Crystal  Space group  Case  Theory  Remark  Result  expt.
KFe4Sb12  Im-3  -  PBE  -  cell length a 9.231 Å  a = 9.199 Å (filled skutterudite)
HfNbN2  C2/m  -1.2% uniaxial strain along [100]  PBE  -  cell length a 12.09 Å; unit-cell parameter b 3.073 Å; lattice constant c 5.320 Å; ρ_calc 11.12 g/cc; avg. NN distance rNN 2.218 Å; shortest Hf–X distance (X in the first shell) 2.229 Å  -
Ti4S4Te3Se  -  sheet, +2.4% biaxial strain in its plane  LDA  -  E(ε) − E(0) 6.295 meV atom⁻¹; avg. in-plane σ2D (tension > 0) 1.273 N/m  -
HfO2  P4_2/nmc  +0.75% biaxial strain in the (001) plane  HSE06@PBE  -  theoretical minimum vertical band gap 6.526 eV  unstrained HfO2 (monoclinic, P21/c): smallest direct gap = 5.61 eV (powder, 300 K, diffuse reflectance)
Au2InSn2Sb  P-4m2  -  MACE-MPA-0 (machine-learned potential)  -  cell volume per atom 26.1 Å^3/atom  -
SbNbO4  Pnna  -  HSE06@PBE  -  theoretical minimum vertical band gap 3.945 eV  SbNbO4 (Pna21): band gap = 3.1 eV (powder)
ordered In0.5Al0.5N  I-42d  -  MACE-MPA-0 (machine-learned potential)  -  cell volume per atom 12.9 Å^3/atom  -
AuCuSn8  C222  -0.5% biaxial strain in the (001) plane  SevenNet-l3i5 (machine-learned potential)  -  cell volume per atom 25.4 Å^3/atom  -
Fe3NiB4  Pm  +1.6% biaxial strain in the (010) plane  optB88-vdW  -  near-Fermi-level density of states (DOS, window half-width ≈ 0.2 eV) 0.580 states/eV per atom; degree of spin polarisation around EF -57.77 %; maximum local spin moment 1.053 μB  -
TaSiC2  P3m1  -  PET-MAD-S 1.6 (machine-learned potential)  without LO-TO splitting  highest-frequency Γ mode without LO–TO splitting 836 1/cm  -
BP  -  free-standing 2D crystal  r²SCAN+D3(BJ)  -  IP 5.25 eV  -
Li3Cl2F  I4/mmm  -  MS2  -  cell volume per atom 14.6 Å^3/atom  -
Ge7Si  P3m1  -0.75% uniaxial strain along [11-20]  r²SCAN0  -  theoretical band gap 1.59 eV  -
Ba3Hf2Te7  I4/mmm  -  PET-MAD-S 1.6 (machine-learned potential)  -  cell volume per atom 37.1 Å^3/atom  -
monoclinic ZrO2  P2_1/c  +3% biaxial strain in the (001) plane  HSE06@PBE  -  theoretical minimum vertical band gap 5.521 eV  unstrained ZrO2 (monoclinic, P21/c): smallest direct gap = 5.3 eV (electron energy loss spectroscopy)
Fe7Co4Ni3  P4/mmm  -  PBEsol  -  net magnetization 1.99 Bohr magnetons per atom  -
Ag3Ga4  I4/mmm  -  PBEsol  -  heat of formation -0.01 eV per atom  -
B2AlN3  R3  -  PBE  -  εs 9.3  -
SC16 AlAs  -  -  PET-OMAD-S (machine-learned potential)  -  Vickers hardness HV from an empirical formula 5.780 GPa; polycrystalline longitudinal elastic wave velocity vl 5.404 km s⁻¹; transverse elastic wave velocity in the polycrystal 3.081 km s⁻¹; θD from the mean sound velocity 369.6 K  AlAs (F-43m): longitudinal speed of sound = 5.7 km/s (approximate, derived from GaAs/AlAs superlattice line frequencies with elastic model, along growth axis, Raman folded acoustic phonons); AlAs (sphalerite, F-43m): microindentation hardness = 5 GPa (50 g load), Debye temperature = 417 K
ZrGeO4  I-4m2  -  SCAN  -  hole effective mass (harmonic mean over directions) 4.787 mₑ  -
ordered Si0.5Ge0.5  R3m  +1% biaxial strain in the (0001) plane  r2SCAN  -  cell volume per atom 21.7 Å^3/atom  -
PbCdSSe  Pmm2  -  HSE06  -  theoretical band gap 1.55 eV  -
TiVO4  I-4m2  -  PBE  -  near-Fermi-level density of states (DOS, window half-width ≈ 0.2 eV) 0.550 states/eV per atom; degree of spin polarisation around EF 95.38 %; maximum local spin moment 0.976 μB  -
ordered NbTiSe2.5Te1.5  Pm  -  r2SCAN  -  near-Fermi-level density of states (DOS, window half-width ≈ 0.4 eV) 0.504 states/eV per atom  -
TeSeMoO9  Amm2  -  PBE  -  cell volume per atom 13.4 Å^3/atom  -
BiSbSe3  -  free-standing 2D crystal  PBEsol  -  EA 5.16 eV  -
RuNbO4  Cmmm  -1% biaxial strain in the (001) plane  PBEsol  -  cell volume per atom 10.9 Å^3/atom  -
HfZr2TiN4  C2/m  +2% uniaxial strain along [001]  SCAN  -  near-Fermi-level density of states (DOS, window half-width ≈ 0.2 eV) 0.364 states/eV per atom  -
FeCo3PtNi3  Pmm2  -  PBEsol  -  net magnetization 1.25 Bohr magnetons per atom  -
CdMnSe2  Pm  -  PBEsol  doubtful  hole effective mass (harmonic mean over directions) 0.395 mₑ  -
WTaSe3Te  P3m1  +2.4% biaxial strain in the (0001) plane  WC  -  near-Fermi-level density of states (DOS, window half-width ≈ 0.2 eV) 0.471 states/eV per atom  -
VSe2  -  free-standing 2D crystal, +2% biaxial strain in its plane  PBE  -  IP 5.59 eV  -